DFT results

Task: estimate the HSE result for Cs4HI2Br (P2/m, no. 10).
Answer: calculated electronic band gap 4.17 eV

Q: What does HSE give for CuInSn (F-43m, no. 216)?
A: The calculated electronic band gap is 0.00 eV.

Q: What does r²SCAN give for BaRhAsO6 (P312)?
A: The calculated electronic band gap is 0.48 eV.

Task: estimate the GW (G₀W₀@r2SCAN) result for K2TeOF4 (Cmcm, no. 63).
Answer: calculated electronic band gap 8.41 eV

Q: What does r²SCAN give for MnPd6As (P4/mmm, no. 123)?
A: The calculated electronic band gap is 0.00 eV.

Task: estimate the HSE result for SbSiTe3 (R-3, no. 148).
Answer: calculated electronic band gap 0.92 eV
When it is measured, the band gap is 0.6 eV (powder, optical absorption edge).

Task: estimate the HSE result for C16H26B2N2O8 (P1).
Answer: calculated electronic band gap 5.21 eV

Task: estimate the HSE result for Fr2KPbF6 (Fm-3m, no. 225).
Answer: calculated electronic band gap 1.40 eV